Simulation summary

Measurements on Na2La2Ti3O10 (I4/mmm) at ambient pressure find a = 3.836, c = 28.538 Å (powder XRD).
Q: What does PBEsol give for layered perovskite Na2La2Ti3O10 (at a pressure of 8 GPa)?
A: The unit-cell parameter a is 3.777 Å, the lattice parameter c is 27.72 Å, the crystal density is 5.268 g/cc, the avg. NN distance rNN is 1.968 Å, the min. O–1NN distance is 1.723 Å and the first-shell O bond distance (max.) is 1.934 Å.

Q: What does PBEsol give for N3 Sc2 Y1 (space group P-3m1) (uniaxially strained by +2% along [0001])?
A: The minimum optical phonon frequency ω_min at the Γ point (imaginary modes negative) is 146.0 1/cm.

Experimentally, CdSe (P63mc) has a volume of 28.05 Å³/atom (diffraction).
Q: What does PW91 give for zinc-blende CdSe (space group F-43m)?
A: The V/N is 29.8 Å³ per atom.

Q: What does PET-OMat-S (machine-learned potential) give for In3Ga3Al2As8 (space group P3m1) (+2.4% biaxial strain in the (0001) plane, other dimensions held)?
A: The ΔE vs. the undeformed cell is 11.90 meV per atom and the average of the two in-plane principal stresses (tension taken as positive) is 2.907 GPa.